Calculated properties

When ZnNi5 (P6/mmm) is calculated with DFT (PBEsol), the density of states within about 0.2 eV of the Fermi level is 1.358 states/eV per atom, the spin polarisation near the Fermi level is -16.72 %, the largest spin moment on one atom is 0.282 μB and the energy relative to the Cmmm structure is 256.8 meV/atom. When Ru2PtPdNi4 (Pmm2) (+2% (010) biaxial strain) is calculated with r2SCAN meta-GGA, the density of states within about 0.2 eV of the Fermi level is 1.694 states/eV per atom, the energy relative to the unstrained cell is 8.105 meV/atom and the mean in-plane stress, positive in tension is 5.111 GPa. When Fe3CoNi4 (P4/mmm) is calculated with N12, the density of states within about 0.2 eV of the Fermi level is 0.800 states/eV per atom, the spin polarisation near the Fermi level is -52.69 % and the largest spin moment on one atom is 2.492 μB. We ran MVS on BaAuSn3 (I4mm) (-1% (001) biaxial strain) and found that its density of states within about 0.2 eV of the Fermi level is 0.195 states/eV per atom. We ran DFT (PBEsol) on C15 NbCr2 (Fd-3m) (uniaxial strain ∥ [110]: +2%) and found that its density of states within about 0.2 eV of the Fermi level is 1.162 states/eV per atom, its energy relative to the unstrained cell is 2.817 meV/atom and its uniaxial stress, positive in tension is 3.761 GPa. We ran HSE06 hybrid DFT on Ti4IrAl5 (P4/mmm) and found that its density of states within about 0.2 eV of the Fermi level is 0.447 states/eV per atom. When VCo3 (Pm-3m) (+1.6% (001) biaxial strain) is calculated with DFT-LDA, the density of states within about 0.2 eV of the Fermi level is 0.892 states/eV per atom, the mean Fermi velocity is 2.759 10⁵ m/s, the energy relative to the unstrained cell is 7.332 meV/atom and the mean in-plane stress, positive in tension is 7.126 GPa. When Mo4Cu3Ni3 (P3m1) is calculated with DFT (PBEsol), the density of states within about 0.2 eV of the Fermi level is 0.859 states/eV per atom. When TaIr (P4/nmm) is calculated with r2SCAN meta-GGA, the density of states within about 0.2 eV of the Fermi level is 0.835 states/eV per atom and the mean Fermi velocity is 4.299 10⁵ m/s. We ran DFT (PBEsol) on Ge3Si4 (R-3m) and found that its density of states within about 0.2 eV of the Fermi level is 0.366 states/eV per atom. We ran r2SCAN meta-GGA on W3Cu2Al4 (C2/m) and found that its density of states within about 0.2 eV of the Fermi level is 0.592 states/eV per atom. When Nb4Pd3 (P6/mmm) is calculated with r2SCAN meta-GGA, the density of states within about 0.2 eV of the Fermi level is 0.803 states/eV per atom, the shear modulus (Hill average) is 104.0 GPa, the Young's modulus (Hill average) is 267.0 GPa, the elastic constant C11 is 376.9 GPa, the elastic constant C12 is 128.8 GPa and the elastic constant C13 is 114.8 GPa. We ran WC on L12 Mn3Ge (Pm-3m) (+1.6% (111) biaxial strain) and found that its density of states within about 0.2 eV of the Fermi level is 1.150 states/eV per atom, its mean Fermi velocity is 1.378 10⁵ m/s, its spin polarisation near the Fermi level is -58.35 % and its largest spin moment on one atom is 2.393 μB. Measurements on unstrained Mn3Ge (Pm-3m) find an ordered moment of 0.87 μB (powder, for Mn, saturation magnetisation per Mn). When In2Te5 (C2/m) is calculated with r2SCAN meta-GGA (remark: doubtful: it relaxed to a cell whose proportions differ from the given one's by over 8%), the density of states within about 0.2 eV of the Fermi level is 0.475 states/eV per atom. We ran r2SCAN+SOC on Y2GaAl4Si (Amm2) (-0.75% (001) biaxial strain) and found that its density of states within about 0.2 eV of the Fermi level is 0.210 states/eV per atom. When ErFeC2 (Amm2) is calculated with HSE06 hybrid DFT, the density of states within about 0.2 eV of the Fermi level is 0.251 states/eV per atom, the spin polarisation near the Fermi level is -30.38 % and the largest spin moment on one atom is 2.971 μB. When LaAgPb2Al (I-4m2) (on the lattice of LaAgGa2Al) is calculated with PBEsol+D3, the density of states within about 0.2 eV of the Fermi level is 0.400 states/eV per atom. We ran vdW-DF2 on Lu (P63/mmc) (+1.5% uniaxial strain along [11-20], other dimensions held) and found that its density of states within about 0.2 eV of the Fermi level is 1.801 states/eV per atom, its mean Fermi velocity is 2.819 10⁵ m/s, its energy relative to the unstrained cell is 1.692 meV/atom and its uniaxial stress, positive in tension is 1.260 GPa. We ran DFT (PBEsol) on Co3Ni4 (I4/mmm) (uniaxial strain ∥ [001]: +2.4%) and found that its density of states within about 0.2 eV of the Fermi level is 1.097 states/eV per atom, its spin polarisation near the Fermi level is -71.39 %, its largest spin moment on one atom is 1.672 μB, its energy relative to the unstrained cell is 3.695 meV/atom and its uniaxial stress, positive in tension is 5.095 GPa. We ran DFT (PBEsol) on La2PdNiSn2 (P-6m2) and found that its density of states within about 0.2 eV of the Fermi level is 0.772 states/eV per atom, its shear modulus (Hill average) is 30.02 GPa, its Young's modulus (Hill average) is 79.46 GPa, its elastic constant C11 is 149.6 GPa, its elastic constant C12 is 90.86 GPa and its elastic constant C13 is 61.87 GPa. When Fe5CoNi4 (Cmmm) is calculated with mBEEF, the density of states within about 0.2 eV of the Fermi level is 0.695 states/eV per atom, the spin polarisation near the Fermi level is -59.57 % and the largest spin moment on one atom is 2.838 μB. When SrAg2Ga3 (P6/mmm) is calculated with r2SCAN meta-GGA, the density of states within about 0.2 eV of the Fermi level is 0.264 states/eV per atom. When TaVS2Se2 (R3m) (keeping the TaMoS2Se2 lattice) is calculated with r2SCAN+D3(BJ), the density of states within about 0.2 eV of the Fermi level is 0.435 states/eV per atom, the spin polarisation near the Fermi level is 6.78 % and the largest spin moment on one atom is 1.096 μB. We ran DFT-LDA on ScPd2Ga (Cmcm) and found that its density of states within about 0.2 eV of the Fermi level is 0.482 states/eV per atom. We ran HSE06 hybrid DFT on WAu5 (P-62m) (+2.4% (0001) biaxial strain) and found that its density of states within about 0.2 eV of the Fermi level is 0.342 states/eV per atom. We ran DFT (PBEsol) on Lu3SiN (Cmcm) and found that its density of states within about 0.2 eV of the Fermi level is 0.768 states/eV per atom. We ran DFT (PBEsol) on La3YIn4 (P4/mmm) (+3% uniaxial strain along [100]) and found that its density of states within about 0.2 eV of the Fermi level is 0.569 states/eV per atom, its energy relative to the unstrained cell is 1.587 meV/atom and its uniaxial stress, positive in tension is 0.508 GPa. We ran HSE12s on YCo2Sb2 (I4/mmm) and found that its density of states within about 0.2 eV of the Fermi level is 0.470 states/eV per atom, its spin polarisation near the Fermi level is -9.16 % and its largest spin moment on one atom is 1.759 μB. We ran rev-vdW-DF2 on TiSTe (P3m1) and found that its density of states within about 0.2 eV of the Fermi level is 0.463 states/eV per atom. We ran LAK on α-Ti ((11-20) in-plane biaxial strain of +1%, no out-of-plane cell relaxation) and found that its density of states within about 0.2 eV of the Fermi level is 0.840 states/eV per atom and its mean Fermi velocity is 3.191 10⁵ m/s. We ran DFT (PBEsol) on Ta5Mn4Ni (P4/mmm) (P = 16 GPa) and found that its density of states within about 0.2 eV of the Fermi level is 0.545 states/eV per atom. We ran DFT-LDA on Fe3Ni2 (P-3m1) and found that its density of states within about 0.2 eV of the Fermi level is 2.422 states/eV per atom, its spin polarisation near the Fermi level is -10.61 % and its largest spin moment on one atom is 2.658 μB. In the lab, Fe0.6Ni0.4 (alloy, Fm-3m) shows an ordered moment of 2.44 μB (polycrystal, for Fe, 298 K, disordered, neutron scattering).